| formula | symmetry | case | functional | remark | result | experiment |
|---|---|---|---|---|---|---|
| CaLaY2Te4 | Imma | Imma order with 46% unlike pairs | PET-OMat-S (machine-learned potential) | - | energy relative to the P2/m order 0.099 meV/atom | - |
| Ge2H6O2Se | Cmcm | on the lattice of Ge2H6O2S | rVV10 | doubtful | hole mass (harmonic mean over directions) 1.995 m_e | - |
| molybdenum arsenide MoAs2 | Cmc21 | -2% biaxial strain in the (001) plane | AM05 | - | density of states within about 0.2 eV of the Fermi level 0.197 states/eV per atom | - |
| gold indium selenide AuInSe2 | R-3m | - | rev-vdW-DF2 | - | density of states within about 0.2 eV of the Fermi level 0.140 states/eV per atom | - |
| W2Nb2CN | P3m1 | - | r²SCAN | - | density of states within about 0.2 eV of the Fermi level 0.458 states/eV per atom | - |
| Fe-Ni-Ir-Al compound Fe6NiIrAl8 | I4/mmm | - | PET-OMat-S (machine-learned potential) | - | lowest optical phonon at the zone centre (negative if imaginary) -35.75 cm⁻¹ | - |
| Al7N3Sb2As2 | P1 | on the lattice of Ga7N3Sb2As2 | HSE06 | - | theoretical smallest direct gap 1.516 eV; median energy of the optical transitions 4.593 eV | - |
| Ba3MgTa2S9 | P-3m1 | - | WC | - | theoretical band gap 0.23 eV | - |
| C14H14NiO16 | P-1 | - | OFR2 | - | mean electron effective mass 2.60 electron masses | - |
| Pb6STe5 | C2/m | -2% biaxial strain in the (010) plane | GFN1-xTB (tight binding) | - | energy relative to the unstrained cell 12.37 meV/atom; mean in-plane stress, positive in tension -3.480 GPa | - |
| iron titanium silicide FeTi2Si2 | C2/m | -3% biaxial strain in the (001) plane | AM05 | - | density of states within about 0.2 eV of the Fermi level 0.521 states/eV per atom | - |
| indium gallium oxide In3GaO | Pm-3m | - | WC | - | density of states within about 0.2 eV of the Fermi level 0.583 states/eV per atom | - |
| cubic KTaO3 | - | - | SCAN+rVV10 | - | mean electron effective mass 0.41 electron masses | electron mass 0.8 m_e (perovskite, density-of-states, Seebeck coefficient) |
| Co2Cu2Ni3 | Cm | - | PBEsol | - | volume 10.6 Å³ per atom | - |
| Ta-W compound Ta3W5 | R32 | - | TM | - | density of states within about 0.2 eV of the Fermi level 0.744 states/eV per atom | - |
| Zn-Sn-Bi compound ZnSnBi2 | I-42d | - | PET-OMAD-S (machine-learned potential) | - | lowest optical phonon at the zone centre (negative if imaginary) 25.61 cm⁻¹ | - |
| manganese sulfide MnS2 | Fmm2 | - | PBEsol | - | net magnetic moment 0.34 μB per atom | - |
| Sn2Hg2ZnSe5 | I-4m2 | - | PBEsol | doubtful: the gap is so narrow that the bands may be inverted | hole mass (harmonic mean over directions) 1.474 m_e | - |
| Mg-Sc-Hf compound Mg2Sc2Hf | I4/mmm | - | PET-MAD-S 1.6 (machine-learned potential) | - | shear modulus (Hill average) 26.51 GPa; Young's modulus (Hill average) 67.75 GPa; elastic constant C11 102.6 GPa; elastic constant C12 12.30 GPa; elastic constant C13 40.58 GPa; elastic constant C33 66.43 GPa | - |
| La-Ni-Ga compound LaNiGa3 | I4mm | +1.5% uniaxial strain along [001] | PBEsol | - | density of states within about 0.2 eV of the Fermi level 0.506 states/eV per atom; energy relative to the unstrained cell 1.161 meV/atom; uniaxial stress, positive in tension 1.391 GPa | - |
| Ce2HfO6 | P-3m1 | -1% uniaxial strain along [0001] | B3LYP | - | theoretical smallest direct gap 3.462 eV | - |
| zinc gallium iron oxide Zn3GaFeO6 | R3m | - | PET-OMat-S (machine-learned potential) | - | shear modulus (Hill average) 46.75 GPa; Young's modulus (Hill average) 126.8 GPa; elastic constant C11 217.8 GPa; elastic constant C12 145.8 GPa; elastic constant C13 88.11 GPa; elastic constant C33 247.7 GPa | - |
| Nb-Ni compound Nb7Ni | R-3m | on the lattice of Nb7Pt | r²SCAN | - | mean distance to the nearest neighbour 2.772 Å; mean distance from the Ni site to its 14 nearest neighbours 3.016 Å | - |
| Sr-Ca-Co-Sn compound SrCaCo8Sn4 | I422 | - | PBEsol+DMFT | - | largest lasting moment of a d shell in the paramagnet 0.693 μB; largest instantaneous moment of a d shell 1.532 μB; mass enhancement of the quasiparticles 2.169 | - |
| ZrIr2SiGe | I4mm | - | PET-OMat-S (machine-learned potential) | - | volume 16.4 Å³ per atom | - |
| PbCd4S3Se2 | I4mm | - | PBEsol | - | volume 22.1 Å³ per atom | - |
| Ba2CaCu2Tl2O8 | I4/mmm | at 12 GPa | SG4 | - | volume 13.1 Å³ per atom | Ba2CaCu2Tl2O8 (I4/mmm) at ambient pressure: volume 14.52 Å³/atom (diffraction) |
| B3AlAs4 | Amm2 | - | PBEsol | - | shear modulus (Hill average) 80.23 GPa; Young's modulus (Hill average) 193.9 GPa; Poisson's ratio (Hill average) 0.208; Vickers hardness (empirical estimate) 12.12 GPa; longitudinal speed of sound in a polycrystal 6.823 km/s | - |
| RbKMoCl4Br2 | C2 | +2.4% uniaxial strain along [001], other dimensions held | HSE06 | - | net magnetic moment 0.22 μB per atom | - |
| MnFeCo3Ni2Pd | C2/m | - | PBEsol | - | density of states within about 0.4 eV of the Fermi level 1.175 states/eV per atom; spin polarisation near the Fermi level -18.76 %; highest zone-centre vibration of the computed cell 319.6 cm⁻¹; largest spin moment on one atom 2.961 μB; energy relative to the P-1 order 1.839 meV/atom | - |
| CoGe2 | C2/m | +3% biaxial strain in the (001) plane | BEEF-vdW | - | density of states within about 0.2 eV of the Fermi level 0.570 states/eV per atom | - |
| HfVSeTe3 | Pm | - | rVV10 | - | formation energy -0.60 eV per atom | - |